{"compound": "ordered Cd0.25Zn0.75S0.5Se0.5", "space_group": "P3m1", "system": "-3.6% (0001) biaxial strain", "method": "GLLB-SC", "theoretical bandgap energy [eV]": 1.33}
{"compound": "Hf2SnGeO8", "space_group": "Immm", "method": "PBE0", "theoretical bandgap energy [eV]": 4.50}
{"compound": "ordered Mg0.5Zn0.5Ni", "space_group": "Fm-3m", "system": "with the lattice vectors of MgNi2Sn", "method": "LDA", "theoretical bandgap energy [eV]": 0.00}
{"compound": "cubic ZrC", "system": "under biaxial strain of +2.4% in the (110) plane, other dimensions fixed", "method": "PBEsol", "theoretical bandgap energy [eV]": 0.00}
{"compound": "LiOH", "space_group": "P4/nmm", "system": "uniaxial strain ε = -0.8% along [110]", "method": "GW (G0W0 from PBE)", "theoretical bandgap energy [eV]": 7.47}
{"compound": "NiCoSi2", "space_group": "P4/mmm", "system": "with the lattice vectors of RuCoSi2", "method": "LDA (VWN)", "theoretical bandgap energy [eV]": 0.00}
{"compound": "AlB2As3", "space_group": "P-3m1", "system": "pressure: 0.5 GPa", "method": "PBE+D3(BJ)", "theoretical bandgap energy [eV]": 0.00}
{"compound": "TiCl3", "system": "isolated sheet", "method": "PBE", "remark": "doubtful: the gap is so narrow that the bands may be crossed or inverted", "theoretical bandgap energy [eV]": 0.02}
{"compound": "BaSrHfSnO6", "space_group": "Pmmm", "method": "HSE06", "theoretical bandgap energy [eV]": 4.85}
{"compound": "ordered MoSe0.5S1.5", "system": "isolated sheet, εxx = +2.4%, other strain components zero, x ∥ shortest lattice vector", "method": "HSE06@PBE", "theoretical bandgap energy [eV]": 2.15}
{"compound": "TaMoSTe3", "space_group": "P3m1", "system": "uniaxial strain ε = -3.6% along [1-100]", "method": "LDA", "theoretical bandgap energy [eV]": 0.00}
{"compound": "Co2Mn", "space_group": "I4/mcm", "method": "PBE", "theoretical bandgap energy [eV]": 0.00}
{"compound": "Pb2CO2", "space_group": "I-4m2", "method": "LDA", "theoretical bandgap energy [eV]": 0.00}
{"compound": "ordered Cd0.25Hg0.25Zn0.5S", "space_group": "P3m1", "method": "HSE06@PBE", "theoretical bandgap energy [eV]": 1.62}
{"compound": "NiCuAl4", "space_group": "P4/mmm", "method": "LDA", "theoretical bandgap energy [eV]": 0.00}
{"compound": "V2Ag4GaSi", "space_group": "R-3m", "method": "PBEsol", "theoretical bandgap energy [eV]": 0.00}
{"compound": "Cu2CdSnO4", "space_group": "P4mm", "method": "r²SCAN+rVV10", "theoretical bandgap energy [eV]": 0.00}
{"compound": "KNbO3", "space_group": "Amm2", "system": "initial space group Amm2", "method": "B3PW91", "theoretical bandgap energy [eV]": 3.69}
{"compound": "wurtzite GaP", "space_group": "P6_3mc", "method": "r²SCAN", "theoretical bandgap energy [eV]": 1.74, "experiment": "GaP (P63mc): band gap = 2.19 eV (nanostructure, film, 10 K, photoluminescence excitation)"}
{"compound": "ordered Hf0.25Zr0.25Ti0.5GeSi", "space_group": "C2", "method": "PBE", "theoretical bandgap energy [eV]": 0.00}
{"compound": "KLaHf2O6", "space_group": "Amm2", "system": "pressure: 4 GPa", "method": "revTPSS", "theoretical bandgap energy [eV]": 3.62}
{"compound": "SnHgSe2", "space_group": "P-6m2", "method": "LDA", "theoretical bandgap energy [eV]": 0.00}
{"compound": "ordered Si2.5Ge0.5N4", "space_group": "Pm", "method": "PBEsol", "theoretical bandgap energy [eV]": 4.04}
{"compound": "GaBiO4", "space_group": "P3_121", "system": "under biaxial strain of +3% in the (0001) plane, other dimensions fixed", "method": "HSE06@PBE", "theoretical bandgap energy [eV]": 2.45}